Computed values

LiCuS (P4/nmm) by r2SCAN+rVV10 → theoretical direct band gap 1.58 eV
VClF (Pmma) by r2SCAN+U → density 3.24 g/cm³
perovskite potassium vanadium trifluoride (Pm-3m) by r2SCAN+rVV10 → mean atomic volume 13.9 Å³/atom; vs lab value: volume 14.10 Å³/atom (diffraction)
RbAgF6 (R-3) by hybrid DFT (HSE06) → theoretical direct band gap 3.68 eV